Computed values

Q: What does DFT-r2SCAN give for ScPtPd2 [P4/mmm] (at 15 GPa)?
A: The volume is 15 Å³ per atom.

Task: estimate the MACE-MPA-0 (machine-learned potential) result for Ti3Mo2 [R-3m].
Answer: formation energy -0.1 eV per atom

Q: What does MACE-MPA-0 (machine-learned potential) give for Zn2SiO4 [I-42m] (+1% uniaxial strain along [001])?
A: The volume is 13 Å³ per atom.
In experiments on unstrained Zn2SiO4 (R-3), the volume is 12.52 Å³/atom (diffraction).

Task: estimate the DFT-PBEsol result for Sc3SnO [Pm-3m].
Answer: Poisson's ratio (Hill average) 0.343, longitudinal speed of sound in a polycrystal 5.525 km/s, transverse speed of sound in a polycrystal 2.699 km/s and elastic Debye temperature 351.1 K

Q: What does vdW-DF3-opt1 give for CsAg2ScP2O8 [P-3m1]?
A: The volume is 14 Å³ per atom.

Q: What does DFT-PBEsol give for MgGe2HgTe4 [P2/m] (on the lattice of MgSn2HgTe4)?
A: The mean distance to the nearest neighbour is 3.023 Å and the mean distance from the Ge site to its 6 nearest neighbours is 3.035 Å.

Task: estimate the DFT-r2SCAN result for BeZnSeTe [R3m] (+3% uniaxial strain along [1-100]).
Answer: lattice constant a 4.091 Å, lattice constant c 19.45 Å, density 5.064 g/cm³, mean distance to the nearest neighbour 2.346 Å, shortest distance from Se to its first shell of neighbours 2.222 Å and longest distance from Se to its first shell of neighbours 2.490 Å

Task: estimate the DFT-r2SCAN result for Ruddlesden-Popper K3Zn2F7 (+1.6% biaxial strain in the (100) plane).
Answer: lattice constant c 21.43 Å, density 3.581 g/cm³, mean distance to the nearest neighbour 2.205 Å, shortest distance from Zn to its first shell of neighbours 2.004 Å, longest distance from Zn to its first shell of neighbours 2.057 Å and strain normal to the (100) plane -1.021 %
Measurements on unstrained K3Zn2F7 (I4/mmm) find a = 4.06, c = 21.171 Å (diffraction).

Task: estimate the DFT-HSE06 result for PdMg5 [P-62m].
Answer: formation energy -0.3 eV per atom

Q: What does DFT-HSE06 give for ScAsS2 [P1]?
A: The calculated band gap is 2.0 eV.

Q: What does DFT-r2SCAN give for TaVB4 [Immm]?
A: The density of states within about 0.2 eV of the Fermi level is 0.378 states/eV per atom, the Drude plasma energy (mean over directions) is 6.151 eV and the resistivity times mean free path, ρλ (mean over directions) is 7.609 10⁻¹⁶ Ω m².

Q: What does GW (G0W0 from HSE06) give for SrMg2PAs [P3m1]?
A: The calculated smallest direct gap is 3.028 eV.